Calculated properties

crystal & space group & functional & mean atomic volume [A^3/atom] & observed \\
\hline
Mg3Nb2O8 & C2/m & DFT (r2SCAN) & 12 & - \\
Bi5Zr2O12 & C2/m & DFT (r2SCAN) & 15 & - \\
Pt3Te2 & R32 & DFT (r2SCAN) & 21 & - \\
NaCl-type mercury telluride & - & r2SCAN+rVV10 & 28 & HgTe (F-43m): volume = 33.70 Å³/atom (diffraction) \\
CoMo2S4 & C2/c & DFT (r2SCAN) & 16 & CoMo2S4 (Cc): volume = 15.78 Å³/atom (diffraction) \\
beta-chromium oxyhydroxide & Pmn2_1 & r2SCAN+U & 8 & volume = 7.82 Å³/atom (diffraction) \\
SrBiO2(NO3) & Cm & DFT (r2SCAN) & 15 & - \\
mercury pyroantimonate pyrochlore & - & DFT (r2SCAN) & 13 & - \\
Bi2Cu2O2TeSe & P4mm & DFT (r2SCAN) & 18 & - \\
MgPSe2S & C2/m & r2SCAN+rVV10 & 23 & - \\
nickel carbodiimide & P6_3/mmc & DFT (r2SCAN) & 10 & volume = 9.98 Å³/atom (293 K, diffraction) \\
PdV2O6 & C2/c & DFT (r2SCAN) & 14 & - \\